Simulation summary

With PBEsol, we obtain for TaNbCN in P6̄m2 (+2% biaxial strain in the (0001) plane, other dimensions held) a density of states N(E) averaged over approximately E_F ± 0.2 eV of 0.520 states/eV per atom, an energy difference ΔE with respect to the unstrained lattice of 19.56 meV atom⁻¹ and an average in-plane stress (σ_xx + σ_yy)/2 (tensile > 0) of 14.15 GPa. Calculations on Ni₃Sn₂Bi₂ in C2/m with LAK yield a density of states N(E) averaged over approximately E_F ± 0.2 eV of 0.419 states/eV per atom. With MS2, we obtain for MoReS₄ in P6̄m2 (at 6 GPa) a density of states N(E) averaged over approximately E_F ± 0.2 eV of 0.542 states/eV per atom. With PBEsol, we obtain for PdPtNi₂Si₄ in Pm (+1.5% uniaxial strain along [010]) a density of states N(E) averaged over approximately E_F ± 0.2 eV of 0.247 states/eV per atom, an energy difference ΔE with respect to the unstrained lattice of 0.910 meV atom⁻¹ and a σ (uniaxial, tension positive) of 1.582 GPa. With r2SCAN, we obtain for CuGaS2 in P3m1 (-1% biaxial strain in the (0001) plane) (remark: doubtful) a density of states N(E) averaged over approximately E_F ± 0.2 eV of 0.051 states/eV per atom. Calculations on Ir in P63/mmc with PBEsol yield a density of states N(E) averaged over approximately E_F ± 0.2 eV of 0.980 states/eV per atom and a structural energy difference ΔE relative to the fcc phase of 22.61 meV atom⁻¹. Calculations on TaGe in Fm3̄m with PBE yield a density of states N(E) averaged over approximately E_F ± 0.2 eV of 0.596 states/eV per atom, a G_VRH of 61.53 GPa, a modulus of elasticity (Hill average) of 162.6 GPa, a stiffness matrix element C11 of 367.3 GPa, a stiffness matrix element C12 of 43.32 GPa and a stiffness matrix element C44 of 27.80 GPa. With PBE, we obtain for a 2D sheet of TiSTe (+2% uniaxial strain along a shortest lattice vector) (remark: doubtful) a density of states N(E) averaged over approximately E_F ± 0.2 eV of 0.328 states/eV per atom. Calculations on NbZrO₄ in P4/mmm (+2.4% uniaxial strain along [110]) with PBEsol yield a density of states N(E) averaged over approximately E_F ± 0.2 eV of 0.709 states/eV per atom, an energy difference ΔE with respect to the unstrained lattice of 7.682 meV atom⁻¹ and a σ (uniaxial, tension positive) of 10.01 GPa. Calculations on Sc₂SeTe₂ in P6̄m2 (-1% biaxial strain in the (0001) plane) with RPBE (remark: doubtful) yield a density of states N(E) averaged over approximately E_F ± 0.2 eV of 0.046 states/eV per atom. With PBEsol, we obtain for Ag₂SeP in R3̄m (at 7.5 GPa) a density of states N(E) averaged over approximately E_F ± 0.2 eV of 0.463 states/eV per atom and a mean Fermi speed of 7.705 10⁵ m/s. With PBE, we obtain for BaNi₂PAs in I4mm (remark: doubtful: the k-mesh, or the interpolation on it, may be too coarse) a density of states N(E) averaged over approximately E_F ± 0.2 eV of 0.748 states/eV per atom. Calculations on CdIn₂SnSb₄ in Cm (+1.5% biaxial strain in the (001) plane) with r2SCAN (remark: doubtful) yield a density of states N(E) averaged over approximately E_F ± 0.2 eV of 0.026 states/eV per atom. Calculations on fluorite-type PtGa2 in Fm-3m with PBE+SOC yield a density of states N(E) averaged over approximately E_F ± 0.2 eV of 0.425 states/eV per atom and a mean Fermi speed of 9.341 10⁵ m/s. Calculations on Ga₂S₂Se in P3̄m1 (at 2 GPa) with r2SCAN yield a density of states N(E) averaged over approximately E_F ± 0.2 eV of 0.323 states/eV per atom. Calculations on C2GeSi5 in Cm with WC yield a density of states N(E) averaged over approximately E_F ± 0.2 eV of 0.257 states/eV per atom. With PBE, we obtain for TaW4 in C2/m (+2.4% biaxial strain in the (001) plane, other dimensions held) a density of states N(E) averaged over approximately E_F ± 0.2 eV of 0.386 states/eV per atom, an energy difference ΔE with respect to the unstrained lattice of 35.66 meV atom⁻¹ and an average in-plane stress (σ_xx + σ_yy)/2 (tensile > 0) of 13.71 GPa. Calculations on cubic Mn3Ga in Fm-3m with PBE yield a density of states N(E) averaged over approximately E_F ± 0.2 eV of 0.998 states/eV per atom, a mean Fermi speed of 1.533 10⁵ m/s and a maximum atom-resolved spin moment of 2.685 Bohr magnetons. Experimentally, Mn3Ga (I4/mmm) has an ordered moment of 3 μB (powder, for Mn, neutron diffraction). Calculations on CoPd in P6̄m2 (-0.75% uniaxial strain along [0001]) with r2SCAN yield a density of states N(E) averaged over approximately E_F ± 0.2 eV of 0.920 states/eV per atom, a mean Fermi speed of 3.681 10⁵ m/s, a spin polarisation near the Fermi level of -73.35 %, a maximum atom-resolved spin moment of 2.109 Bohr magnetons, an energy difference ΔE with respect to the unstrained lattice of 0.672 meV atom⁻¹ and a σ (uniaxial, tension positive) of -2.235 GPa. Experimentally, unstrained CoPd (phase not stated) has an ordered moment of 2 μB (for Co, neutron diffraction). Calculations on PtPdSi₂ in Pmn2₁ with r2SCAN yield a density of states N(E) averaged over approximately E_F ± 0.2 eV of 0.250 states/eV per atom. With PBE, we obtain for Cu₂In₂Bi in P3m1 a density of states N(E) averaged over approximately E_F ± 0.2 eV of 0.395 states/eV per atom. With PBE, we obtain for a 2D sheet of NbSn₃S₈ (+0.5% biaxial strain in its plane) a density of states N(E) averaged over approximately E_F ± 0.2 eV of 0.364 states/eV per atom, an energy difference ΔE with respect to the unstrained lattice of 0.434 meV atom⁻¹ and a mean normal membrane stress (tension positive) of 0.410 N/m. With WC, we obtain for K2VBiO6 in P4/mmm (at 4 GPa) (remark: doubtful) a density of states N(E) averaged over approximately E_F ± 0.2 eV of 0.325 states/eV per atom. Calculations on gold (Au) (+3% biaxial strain in the (001) plane) with r2SCAN yield a density of states N(E) averaged over approximately E_F ± 0.2 eV of 0.272 states/eV per atom and a mean Fermi speed of 14.30 10⁵ m/s. Calculations on InGaSbN₃ in I4mm with PBE yield a density of states N(E) averaged over approximately E_F ± 0.2 eV of 0.233 states/eV per atom. Calculations on IrWO5 in Amm2 with PBEsol yield a density of states N(E) averaged over approximately E_F ± 0.2 eV of 0.242 states/eV per atom. Calculations on Cd₂AgAl in F4̄3m with rev-vdW-DF2 yield a density of states N(E) averaged over approximately E_F ± 0.2 eV of 0.389 states/eV per atom. With PBE, we obtain for a 2D sheet of ordered MoTaSe₁.₅Te₂.₅ (on the lattice of Mo2V2Se3Te5) a density of states N(E) averaged over approximately E_F ± 0.2 eV of 0.437 states/eV per atom. Calculations on Fe₃Co₂Ni in P4/mmm (+3% biaxial strain in the (001) plane, other dimensions held) with PBE yield a density of states N(E) averaged over approximately E_F ± 0.2 eV of 1.081 states/eV per atom, a spin polarisation near the Fermi level of -71.12 %, a maximum atom-resolved spin moment of 2.840 Bohr magnetons, an energy difference ΔE with respect to the unstrained lattice of 23.71 meV atom⁻¹ and an average in-plane stress (σ_xx + σ_yy)/2 (tensile > 0) of 10.45 GPa. Calculations on ordered Ba₀.₅Ca₀.₅Si₂ in P2/m (on the lattice of BaSrSi4) with WC yield a density of states N(E) averaged over approximately E_F ± 0.2 eV of 0.215 states/eV per atom. Calculations on YHf2Ta in Pmm2 (-2.4% biaxial strain in the (001) plane) with AM05 yield a density of states N(E) averaged over approximately E_F ± 0.2 eV of 1.090 states/eV per atom. Calculations on NaOsCa₂O₆ in Fm3̄m with r2SCAN yield a density of states N(E) averaged over approximately E_F ± 0.2 eV of 0.327 states/eV per atom, a spin polarisation near the Fermi level of 91.17 % and a maximum atom-resolved spin moment of 0.443 Bohr magnetons.